Calculated properties

| crystal | space group | case | functional | result | experimental value |
|---|---|---|---|---|---|
| Mg3CdSc8Se16 | P-4m2 | - | r2SCAN+rVV10 | heat of formation -1.78 eV atom⁻¹ | - |
| chalcopyrite cadmium germanium arsenide | I-42d | start: HSE06 | GW (G₀W₀@HSE06) | calculated band gap 0.53 eV | band gap = 0.53 eV |
| Al3GaAuCu3O8 | R-3m | - | DD-r2SCANH with spin-orbit coupling | calculated band gap 3.20 eV | - |
| (102)-oriented Ga2ZnSiAs4 surface | I-42m | - | r2SCAN | surface formation energy 0.76 J/m2 | - |